First-principles data

crystal & symmetry & system & theory & remark & result & expt. \\
\hline
TaNbO$_5$ & Pmm2 & [100]–[010] shear strain: +3.6% & LDA & - & energy difference ΔE with respect to the unstrained lattice 0.824 meV per atom; τ$_{shear}$ 0.554 GPa & - \\
ZrSe2 & P-3m1 & - & HSE06 & doubtful: the step to a band edge, which was taken from another method's bands, may not hold here & calculated energy band gap 0.6 eV & band gap 1.2 eV (1T) \\
cesium titanium(IV) chloride & Fm$\bar{3}$m & under 1.5 GPa & PBE0 & - & calculated minimum vertical band gap 4.352 eV & - \\
face-centered cubic platinum & - & - & PBE & - & elastic stiffness coefficient c$_{44}$ 61.75 GPa; ν$_{VRH}$ 0.400; longitudinal acoustic velocity (polycrystalline average) 3.937 km s⁻¹; transverse sound velocity v$_t$ of the polycrystalline aggregate 1.607 km s⁻¹; θ$_D$ from elastic constants 216.7 K & C44 76.5 GPa (single crystal, 300 K), Poisson's ratio 0.38 (293 K), longitudinal speed of sound 3.96 km/s (polycrystal, 293 K), transverse speed of sound 1700 m/s (298 K, approximate typical value), Debye temperature 225 K (fcc, 298 K) \\